DFT results

Ta2MoN2 [I4/mmm] | DFT (r2SCAN) | net moment 0.00 μB per atom
tetragonal Zr$_{4}$PdSi [P4/mcc, #124] | DFT (r2SCAN) | largest atomic moment 0.12 μB | magnetisation 0.00 T | size of the spin polarisation at Fermi level 0.00 % | lead of parallel spins over the best other order -5 meV per magnetic atom
orthorhombic YGe$_{2}$ [Cmmm, #65] | DFT (r2SCAN) | bulk modulus 78 GPa
viitaniemiite (NaCaAl(PO$_{4}$)(OH)F$_{2}$) | hybrid DFT (HSE06) | calculated band gap 7.47 eV
FeCo2B [Pnma], interstitial Ne | DFT (r2SCAN) (remark: with the framework broken) | binding energy of one added Ne atom -7.31 eV
HoNi5Zn7 [Imm2], (011) surface, no spin | DFT (r2SCAN) | surface energy 1.56 J/m²
orthorhombic Sr$_{2}$Ag$_{3}$Sn [Pmc2$_{1}$, #26] | DFT (r2SCAN) | volume 26.6 Å³ per atom
orthorhombic MnSc$_{2}$O$_{4}$ [Imma, #74] | DFT (r2SCAN) | volume 12.2 Å³ per atom
CaMg2N2 [P-3m1] | a fit to the RPA's screening (on r2SCAN's bands) | inverse range of the screening 1.32 Å⁻¹
monoclinic CaV$_{2}$O$_{6}$ (1 1 1) surface [C2/m, #12] | DFT (r2SCAN) | surface energy 0.50 J/m²
tetragonal Ga$_{2}$GeTe [I$\bar{4}$2d, #122] | HSE06+D3 | calculated least direct gap 1.27 eV | calculated band gap with spin-orbit coupling 1.09 eV | density 5.51 g/cm³ | energy above competing phases -8 meV/atom
ZrCoSn [P-62m] | DFT (r2SCAN) | density 8.43 g/cm³ | energy above competing phases 22 meV/atom | cohesive energy 4.97 eV/atom | states at Fermi level 0.22 per eV per atom
hexagonal ScCo$_{3}$Si$_{2}$ (20$\bar{2}$1) surface [P6/mmm, #191], spin-unpolarized | DFT (r2SCAN) | surface energy 2.30 J/m²
orthorhombic Sc$_{3}$WO$_{7}$ (0 0 1) surface [C222$_{1}$, #20] | DFT (r2SCAN) | surface energy 0.99 J/m²
orthorhombic ZrCoGa [Imma, #74] | DFT (r2SCAN) | volume 15.5 Å³ per atom
orthorhombic ordered Hf$_{0.5}$Zr$_{1.5}$N [Amm2, #38] | DFT (r2SCAN) | mean surface energy of the equilibrium shape 2.10 J/m² | flatness of the equilibrium shape 1.001 | elongation of the equilibrium shape 1.05 | sphericity of the equilibrium shape 0.94 | formation energy of a 5 nm particle -1.107 eV per atom
Sr3Pt2Ga [Cmcm] | DFT (r2SCAN) | density 7.08 g/cm³ | energy above competing phases 20 meV/atom | cohesive energy 4.07 eV/atom | states at Fermi level 0.49 per eV per atom
tetragonal Zn$_{2}$GeTe$_{4}$ (1 0 0) surface [I$\bar{4}$2m, #121] | r2SCAN+rVV10 | surface energy 0.45 J/m²
monoclinic CaSc$_{2}$Te$_{4}$ [P2/m, #10] | r2SCAN+rVV10 | energy of the cheapest swap of two unlike atoms 0.73 eV
BaCu2SnSe4 [Ama2] | hybrid DFT (HSE06) | calculated band gap 1.53 eV [experimental value: band gap 1.72 eV (powder)]
trigonal Ca$_{2}$Al$_{2}$Te$_{2}$S$_{3}$ [P$\bar{3}$m1, #164] | DFT (r2SCAN) | calculated band gap 2.69 eV
monoclinic CuPdTe$_{4}$ (1 0 $\bar{2}$) surface [P2/m, #10] | r2SCAN+rVV10 (remark: perhaps lowered by a distortion) | surface energy 0.46 J/m²
Nb3AlB8 [P6/mmm] | DFT (r2SCAN) | bulk modulus 255 GPa
BiNbO4 [Pnna] | hybrid DFT (HSE06) | calculated band gap 4.35 eV [experimental value: band gap 3.08 eV (powder, diffuse reflectance)]
hexagonal NbNiOs [P6$_{3}$/mmc, #194] | DFT (r2SCAN) | energy of formation -0.30 eV per atom
Sc2HfN [Immm] | r2SCAN+rVV10 | energy of formation -1.04 eV per atom
AlB2-type YB2 [P6/mmm], (11-21) surface | DFT (r2SCAN) | surface energy 1.86 J/m²
orthorhombic Mn$_{2}$B | DFT (r2SCAN) | volume 9.2 Å³ per atom [experimental value: Mn2B (I4/mcm): volume 9.29 Å³/atom (diffraction)]
monoclinic Ba$_{2}$SrWO$_{6}$ [C2/m, #12] | r2SCAN, from the elastic constants | longitudinal sound speed of a polycrystal 4.94 km/s | shear sound speed of a polycrystal 2.37 km/s | Debye temperature from the elastic constants 310 K
monoclinic NaAsS$_{2}$ [P2$_{1}$/c, #14] | r2SCANh | volume 23.6 Å³ per atom [experimental value: volume 23.00 Å³/atom (diffraction)]
rhombohedral Cu$_{3}$Pt$_{3}$S$_{8}$ [R$\bar{3}$m, #166] | DFT (r2SCAN) | density 6.78 g/cm³ | energy above competing phases 8 meV/atom | cohesive energy 4.13 eV/atom | states at Fermi level 0.21 per eV per atom
beta-MgPd$_{3}$ (1 0 0) surface [Pm$\bar{3}$m, #221] | DFT (r2SCAN) | surface energy 1.57 J/m²